PBEsol predicts that Ga(Y)^{0} in Y2Cu2Ga [C2/m, monoclinic] (periodic cell with 35 atoms) has a density of states N(E) averaged over approximately E_F ± 0.4 eV of 0.699 states/eV per atom.
HSE06 predicts that V(Pd)^{0} (site 1 of 4) in Pd7In3 [C2/m, monoclinic] (periodic cell with 30 atoms) has a density of states N(E) averaged over approximately E_F ± 0.4 eV of 0.245 states/eV per atom.
HSE06 predicts that V(As)^{0} (site 3 of 6) in In4Al3As6Sb [Cm, monoclinic] (42-atom supercell, referenced to the pure elements) (remark: doubtful: it includes the strain energy of another functional's geometry) has a formation energy of 3.0 eV.
HSE06 predicts that Au(Zn) (site 2 of 2) in ordered Mg0.25Zn0.75Te [Amm2, orthorhombic] (1 out of 12) has a theoretical maximum bandgap in the neighbourhood of the Fermi energy of 1.749 eV and a theoretical electronic gap between occupied and empty levels of 0.000 eV. In the lab, undoped Mg0.25Zn0.75Te (alloy, F-43m) shows a band gap of 2.4 eV (UV-vis-NIR transmittance).